Volume: theory against experiment

Ti3O5 (C2/m)
- calculated, r2SCAN+U: 11.24 Å³/atom
- calculated, HSE: 11.1 Å³/atom
- calculated, PET-OMat-S (machine-learned potential): 11.09 Å³/atom
- calculated, r2SCAN+rVV10: 10.75 Å³/atom
- calculated, GGA-PBE: 11.03 Å³/atom
- calculated, GFN1-xTB (tight binding): 9.93 Å³/atom
- calculated, r²SCAN: 10.84 Å³/atom
- calculated, GGA-PBEsol: 10.63 Å³/atom
- measured: 10.93 Å³/atom (diffraction)

tetragonal Ba2YCu3O6 (P4/mmm)
- calculated, GGA-PBEsol: 14.39 Å³/atom
- calculated, MACE-MPA-0 (machine-learned potential): 15.42 Å³/atom
- calculated, r²SCAN: 14.68 Å³/atom
- calculated, r2SCAN+rVV10: 14.46 Å³/atom
- calculated, r2SCAN+U: 14.69 Å³/atom
- calculated, GGA-PBE: 15.19 Å³/atom
- measured: 14.75 Å³/atom (diffraction)

NbSe2Cl2 (P-1)
- calculated, GGA-PBE: 27.85 Å³/atom
- calculated, rVV10: 24.21 Å³/atom
- calculated, vdW-DF-cx: 23.43 Å³/atom
- calculated, PET-OMat-S+D3(BJ) (machine-learned potential): 23.11 Å³/atom
- calculated, r2SCAN+D3(BJ)-ATM: 24.02 Å³/atom
- calculated, rev-vdW-DF2: 23.55 Å³/atom
- calculated, r2SCAN+rVV10: 23.78 Å³/atom
- calculated, HSE06+D3: 23.93 Å³/atom
- measured: 23.68 Å³/atom (diffraction)

C3H13Cl2N3OPt (P-1)
- calculated, r2SCAN+rVV10: 9.65 Å³/atom
- measured: 10.12 Å³/atom (200 K, diffraction)

CH2CoO3 (R-3)
- calculated, r2SCAN+U+rVV10: 10.61 Å³/atom
- measured: 10.97 Å³/atom (295 K, diffraction)

BaGa4Se7 (Pc)
- calculated, r²SCAN: 26.91 Å³/atom
- calculated, GGA-PBE: 27.85 Å³/atom
- calculated, HSE: 27.24 Å³/atom
- calculated, GGA-PBEsol: 25.89 Å³/atom
- calculated, rVV10: 27.48 Å³/atom
- calculated, PBE0: 27.16 Å³/atom
- calculated, B3LYP: 29.09 Å³/atom
- calculated, DFT-LDA: 24.84 Å³/atom
- measured: 26.01 Å³/atom (93 K, diffraction)

Zn4V2O9 (P21)
- calculated, r2SCAN+U: 12.04 Å³/atom
- calculated, HSE: 12.2 Å³/atom
- calculated, r²SCAN: 12.03 Å³/atom
- measured: 12.17 Å³/atom (diffraction)

chalcopyrite AgAlS2
- calculated, PBE0: 21.37 Å³/atom
- calculated, rev-vdW-DF2: 21.24 Å³/atom
- calculated, N12: 20.6 Å³/atom
- calculated, r²SCAN: 21.19 Å³/atom
- calculated, GGA-PBE: 21.66 Å³/atom
- calculated, GGA-PBEsol: 20.67 Å³/atom
- calculated, HSE: 21.37 Å³/atom
- calculated, revPBE: 22.27 Å³/atom
- measured: 20.80 Å³/atom (diffraction)

C13H20Br2O5 (P1)
- calculated, r2SCAN+rVV10: 9.45 Å³/atom
- measured: 9.97 Å³/atom (173 K, diffraction)

C10H9N3 (P-1)
- calculated, r2SCAN+rVV10: 9.66 Å³/atom
- calculated, rVV10: 9.731 Å³/atom
- calculated, HSE06+D3: 10.01 Å³/atom
- calculated, r2SCAN+D3(BJ): 9.737 Å³/atom
- calculated, PET-OMAD-S+D3(BJ) (machine-learned potential): 9.485 Å³/atom
- measured: 10.40 Å³/atom (200 K, diffraction)

MnSb2O6 (P321)
- calculated, PBE+U: 12.34 Å³/atom
- calculated, HSE: 11.82 Å³/atom
- calculated, r2SCAN+U: 11.88 Å³/atom
- measured: 11.75 Å³/atom (diffraction)
- measured: 11.75 Å³/atom (diffraction)
- measured: 11.73 Å³/atom (diffraction)

Ba2Cu(OH)6 (P21/c)
- calculated, r²SCAN: 10.83 Å³/atom
- calculated, r2SCAN+U: 10.82 Å³/atom
- measured: 10.85 Å³/atom (298 K, diffraction)